Computed values

Experiment gives unstrained Y2Si2O7 (C2/m) a volume of 12.92 Å³/atom (280 K, diffraction). We ran r2SCAN on β-Y2Si2O7 in C2/m, No. 12 (-1% biaxial strain parallel to (100)) and found that its volume is 12.9 Å³/atom.
We ran PBEsol on MoFe2Al in Fm-3m and found that its volume is 12.1 Å³/atom.